DFT results

crystal, space group, functional, result, lab value
PbB4O7, Pmn21, DFT-PBE, unit-cell edge length b 4.501 angstrom; c-axis length 4.291 angstrom, "a = 10.86, b = 4.463, c = 4.251 Å (293 K, diffraction, on the paper's own axes)"
B1 YbAs, -, OFR2, B_0 66 GPa, "bulk modulus 85 GPa (295 K, synchrotron powder X-ray diffraction under pressure)"